DFT results

PBEsol gives O2Ti in P3221 a cell volume per atom of 20 A^3/atom. In the lab, O2Ti (P42/mnm) shows a volume of 10.40 Å³/atom (diffraction). HSE06 gives CdPb3Te4 in Pmmm ((001) plane strained biaxially by -2%) an average in-plane stress (σxx + σyy)/2 (tensile > 0) of -1.843 GPa. HSE12 gives Cd2MgNd in Fm-3m a cell volume per atom of 26 A^3/atom. PET-MAD-S 1.6+D3(BJ) (machine-learned potential) gives rock-salt BaTe in Fm-3m (+1.5% biaxial strain in the (001) plane) a strain-induced change in total energy of 4.968 meV per atom and an average in-plane stress (σxx + σyy)/2 (tensile > 0) of 1.156 GPa. PBEsol gives Hf4ZrN4 in I4/m a lattice parameter along the a axis of 7.145 Å, a unit cell dimension c of 4.496 Å, a crystal density of 12.46 g/cc and a nearest-neighbor distance averaged over all atoms of 2.192 Å. r2SCAN predicts that Ge2SSbScSe4 in Cm has a cell volume per atom of 25 A^3/atom. PBEsol gives AcAg2BS4 in I222 an electron effective mass of 0.57 m_0. PBEsol gives AlMn5 in P4/mmm a C13 of 189.9 GPa, a C33 of 285.9 GPa, a C44 of 158.3 GPa, a maximum site-projected spin moment of 1.664 Bohr magnetons, a Poisson's ratio (Voigt–Reuss–Hill average) of 0.303 and a longitudinal acoustic velocity (polycrystalline average) of 6.807 km s⁻¹. HSE06+D3(BJ) gives ZrCl3Br in Pmn21 a cell volume per atom of 32 A^3/atom. LDA predicts that Cu3Au-type HfIr3 has a cell volume per atom of 15 A^3/atom. When HfIr3 (Pm-3m) is measured, the volume is 15.23 Å³/atom (diffraction). LDA gives WRuNi2 in I-4m2 a cell volume per atom of 12 A^3/atom. HSE06+D3(BJ) gives IrSe4Sn in C2/m ((100) plane strained biaxially by -0.8%) a cell volume per atom of 21 A^3/atom. r2SCAN gives Al2In4PSb5 in P3m1 ((0001) plane strained biaxially by +3%) a lattice parameter along the a axis of 4.585 Å, a unit cell dimension c of 21.80 Å, a crystal density of 4.824 g/cc, a nearest-neighbor distance averaged over all atoms of 2.733 Å, a d_min(In–first shell) of 2.578 Å and a largest In–ligand distance in the first coordination shell of 2.853 Å. r2SCAN predicts that MnRuAl in P4/nmm has a lowest optical-branch frequency at the BZ center (negative for an imaginary mode) of 145.7 cm^-1. r2SCAN predicts that Pt2RhTa in P4/mmm has a cell volume per atom of 15 A^3/atom. SOGGA11 predicts that RuV in P4/nmm has a cell volume per atom of 14 A^3/atom. Experiment gives RuV (Pm-3m) a volume of 13.50 Å³/atom (diffraction). r2SCAN predicts that ordered Ta1.5Nb0.5Cr in P4/mmm has a density of states within about 0.2 eV of the Fermi energy of 1.055 states/eV per atom. PET-MAD-S 1.6 (machine-learned potential) gives HfN4Ti2V in Pmmm a cell volume per atom of 10 A^3/atom. LDA predicts that 2H-NbSe2 in P63/mmc (+1.5% biaxial strain in the (0001) plane) has a lowest optical-branch frequency at the BZ center (negative for an imaginary mode) of 20.07 cm^-1. PBEsol gives Au2HgPbTe4 in I-42m a compression modulus of 48 GPa. SevenNet-l3i5 (machine-learned potential) predicts that CMo2Si2Y in P4/mmm has a cell volume per atom of 16 A^3/atom. r2SCAN gives AlMgNi2 in P4/mmm (at the lattice parameters of MgPt2Al) a calculated energy gap of 0.0 eV. HSE06+D3 gives CdI2-type S2Si a calculated energy gap of 2.3 eV. r2SCAN predicts that B3NP2 in P3m1 has a heat of formation of -0.3 eV per atom. SOGGA11 gives CuMgScSn in F-43m a cell volume per atom of 21 A^3/atom. vdW-DF2 predicts that AlPdSr2 in R3m has a heat of formation of -0.6 eV per atom. MACE-MPA-0 (machine-learned potential) predicts that CdPdScZn in F-43m (remark: without LO-TO splitting) has a highest Γ-point phonon frequency of 192 cm^-1. SG4 gives AuHf3Ru2 in P4/mmm a cell volume per atom of 17 A^3/atom. HSE06 predicts that CuNbPt2 in Pmmm has a polycrystalline shear wave velocity of 2.573 km s⁻¹ and a Debye temperature from elastic constants of 349.0 K. r2SCAN gives BaAlGaSn2 in I-4m2 a density of states within about 0.2 eV of the Fermi energy of 0.379 states/eV per atom, a direction-averaged Drude plasma frequency of 4.696 eV, a basal-plane Drude plasma energy ħω_p of 4.894 eV, an unscreened plasma frequency along c of 4.273 eV, a direction-averaged ρλ of 18.64 10⁻¹⁶ Ω m² and a ρλ perpendicular to the c-axis of 17.89 10⁻¹⁶ Ω m². r2SCAN predicts that CoPtSi4 in P4/mmm (P = 3 GPa) has a density of states within about 0.2 eV of the Fermi energy of 0.205 states/eV per atom, a direction-averaged Drude plasma frequency of 5.144 eV, a basal-plane Drude plasma energy ħω_p of 5.366 eV, an unscreened plasma frequency along c of 4.669 eV, a direction-averaged ρλ of 16.37 10⁻¹⁶ Ω m² and a ρλ perpendicular to the c-axis of 15.62 10⁻¹⁶ Ω m². r²SCAN+D3(BJ) gives HfS3TeZr in P3m1 ((0001) plane strained biaxially by +1.5%) (remark: without LO-TO splitting) a highest Γ-point phonon frequency of 321 cm^-1.